In experiments on NaSbO3 (Pnma), the volume is 11.21 Å³/atom (diffraction). According to DFT (r2SCAN), perovskite sodium metaantimonate (Pnma) (started as Pnma) has a V/N of 11 A^3/atom. According to WC, rhombohedral ScIn$_2$AlO$_6$ (R3) has a V/N of 11 A^3/atom. According to DFT (PBE), TiWO2 (P-6) has a V/N of 11 A^3/atom. According to rev-vdW-DF2, monoclinic CdPtGe$_2$O$_4$ (Cm) has a V/N of 13 A^3/atom. According to DFT (PBE), CdZnSn2O6 (R3) has a V/N of 13 A^3/atom. According to PET-MAD-S 1.6 (machine-learned potential), monoclinic ZnC$_2$Se$_2$ (Pc) (at 2 GPa) has a V/N of 15 A^3/atom. According to SevenNet-l3i5 (machine-learned potential), orthorhombic W$_2$ZrTiN$_4$ (Cmmm) (at 2 GPa) (remark: doubtful: it relaxed to a cell whose proportions differ from the given one's by over 8%) has a V/N of 11 A^3/atom. At the GFN1-xTB (tight binding) level, trigonal SiGe (P3m1) shows a V/N of 23 A^3/atom.